Calculated properties

formula; space group; case; method; remark; result; experiment
orthorhombic Rb2 S3; Cmc21; (100) facet, 7.6 Å thick film; PBE+D3(BJ); -; calculated energy gap 1.72 eV; -
tetragonal Pb1 Se2 Sn1; P4/mmm; -; DFT-PBEsol; -; "a 4.264 Å; c 6.039 Å; density 7.316 g/cm³; ⟨d_NN⟩ 3.015 Å; mean separation ⟨d⟩ between selenium and its 6 closest neighbors 3.017 Å"; -
KHg2; Imma; (100) surface, 7.6 Å film; DFT-PBEsol; -; work function φ 3.06 eV; -
rhombohedral ordered MgTe0.25Se0.75; R3m; (11-20) facet, 6.5 Å thick film; DFT-PBE; -; γ_surf 0.40 J m-2; -
orthorhombic ordered TiGa0.5Al0.5; Pmmm; (110) facet, 4.6 Å thick film; PBEsol+SOC; -; D(E) averaged from about 0.2 eV below to about 0.2 eV above E_F 1.583 states/eV per atom; -
tetragonal Ni1 P4 Pb3; I-42m; -; MACE-MPA-0 (machine-learned potential); -; "modulus of rigidity (Hill average) 5.74 GPa; Young's modulus (Voigt–Reuss–Hill average) 16.61 GPa; elastic modulus C11 55.38 GPa; elastic modulus C12 49.84 GPa; elastic modulus C13 47.49 GPa; elastic modulus C33 60.27 GPa"; -
tetragonal Mo1 O3; P4/nmm; -; SevenNet-0 (machine-learned potential); -; volume 14.8 Å³/atom; Mo1 O3 (Pnma): volume = 12.69 Å³/atom (diffraction)
HfWO5; Pmm2; -; SCAN; doubtful: it includes the strain energy of another functional's geometry; formation energy per atom -2.79 eV per atom; -
moganite (SiO2); C2/c; -; non-SCC DFTB (tight binding); -; volume 12.6 Å³/atom; volume = 12.67 Å³/atom (298 K, diffraction)
hexagonal As1 Bi1 Ni2; P-6m2; -; DFT-PBEsol; -; minimum optical phonon frequency ω_min at the Γ point (imaginary modes negative) 117.8 cm⁻¹; -
hexagonal S1 Ti1; P-6m2; lead substituting for titanium, 1 in every 18 substituted; PET-OMat-S (machine-learned potential); -; energy of substitution 5.03 eV; -
WSSe; R3m; sheet, 1 layer; DFT (LDA); doubtful; E_vac − E_VBM 6.01 eV; -
hexagonal Ge2Bi2Te5; P-3m1; neutral Ge interstitial, 36-atom cell; DFT-HSE06; doubtful; "total spin magnetic moment of the cell 0.499 Bohr magnetons; max. atomic spin moment m_s 0.045 Bohr magnetons"; -
ordered InSe0.5S0.5; -; 2D sheet; DFT-PBE; -; "a 3.989 Å; thickness between the outermost atoms 5.273 Å"; -
hexagonal Sc2 Si3 Y2; P-6m2; -; DFT-PBEsol; -; "a 4.714 Å; c 8.942 Å"; -
monoclinic N2 O1 Si1 Ti1; Cc; -; MACE-MPA-0 (machine-learned potential); -; formation energy per atom -1.74 eV per atom; -
B1 MgS; -; (110) facet, 14.6 Å thick film; MACE-MPA-0 (machine-learned potential); -; γ_surf 0.81 J m-2; -
monoclinic ordered Ga0.75Al0.25As; Cm; cadmium substituting for aluminum (site 1 of 2), 1 in every 4 substituted; DFT-PBEsol; -; energy of substitution 1.30 eV; -
monoclinic Ga1 P1; C2/m; neutral missing phosphorus atom, biaxially strained by -1% in the (11-20) plane, supercell of 36 atoms, gallium-rich; PET-OMat-S (machine-learned potential); -; defect formation energy 1.52 eV; -
monoclinic Al2 Ga1 In1 O6; Cm; cadmium substituting for aluminum (6-fold site), 1 in every 6 substituted; DFT-PBEsol; -; "total spin magnetic moment of the cell 1 Bohr magnetons; max. atomic spin moment m_s 0.144 Bohr magnetons"; -
cubic Cr1 Cs1 F6 K1 Rb1; F-43m; neutral missing rubidium atom, simulation box of 40 atoms; DFT-PBEsol; -; "total spin magnetic moment of the cell 11 Bohr magnetons; max. atomic spin moment m_s 2.161 Bohr magnetons"; -
monoclinic As5 Nb3 P1 Ta3; Cm; -; r2SCANh; doubtful: it includes the strain energy of another functional's geometry; TaNbP2–TaNbAs2 mixing energy (Cm endmembers as reference) 5.119 meV/atom; -
monoclinic Cs4 Ge1 I12 Pb2 Sn1; Pm; -; DFT-PBE; -; "hole effective mass m_h* harmonically averaged over directions 1.569 m_0; Cs2PbSnI6–Cs2PbGeI6 mixing energy (Pmc21 endmembers as reference) 0.525 meV/atom"; -
Sc2Ta2GaAs; F222; (110) surface, 11.4 Å film; DFT-PBE; -; "⟨d_NN⟩ 2.729 Å; slab thickness between the outermost nuclei 10.22 Å; min. internuclear distance 2.671 Å"; -